Simulation summary

At the DFT (PBEsol) level, In2ZnGeAs2P2 in P-421m, No. 113 (2:2 superlattice) shows a computed energy band gap of 0.25 eV.
At the vdW-DF-cx level, Mn2PdCo in R-3m, No. 166 (remark: doubtful: it includes the strain energy of another functional's geometry) shows a ΔHf of 0.19 eV per atom.
According to HSE06+D3, a 2D sheet of SiS2 (bilayer, 0° twist, S atop S) has a computed direct band gap of 2.919 eV and a bilayer E_bind per unit area of 0.179 J/m².
According to DFT (PBEsol), Fe2Pd3Au in Cmmm has an a-axis lattice constant of 3.865 Å, a lattice parameter b of 11.53 Å, a lattice constant c of 3.799 Å, a density of 12.32 g cm⁻³, an average nearest-neighbor distance of 2.643 Å and a mean nearest-neighbour (NN) distance of iron for a coordination number of 12 of 2.698 Å.
In experiments on PdGa (P213), the formation enthalpy is -143.2 kJ/mol (powder, direct synthesis calorimetry). According to MS2, PdGa in Pm-3m has a ΔHf of -0.63 eV per atom.
According to DFT (r2SCAN), Bi4CuFe3Te4 in Pm, No. 6 (remark: not the ground state) has an electronic DOS in a window of about ±0.4 eV centered on the Fermi energy of 0.442 states/eV per atom, a spin polarization near the Fermi level of -61.61 % and a max. atomic spin moment ms of 3.120 Bohr magnetons.
According to LAK, GaAuZr in P63/mmc, No. 194 has a ΔHf of -0.55 eV per atom.
At the DFT (r2SCAN) level, ordered Cr4In0.5Ga0.5 in P4/m, No. 83 (1:1 superlattice) (remark: not the ground state; doubtful) shows a ΔHf of 0.35 eV per atom.